Simulation summary

Formula; Space group; Method; Atomic volume [Å³/atom]; experimental value
Ca2SiO4; Pbam; rigid-ion Morse (force field); 11.6; Ca2SiO4 (P21/c): volume = 12.33 Å³/atom (diffraction)
SrMgTaPt2; I-4m2; DFT-PBEsol; 21.1; -
Ge2PtSe6; C2/m; r2SCAN+rVV10; 22.7; -
ZrTaAlC; P63mc; PET-OMat-S (machine-learned potential); 15.9; -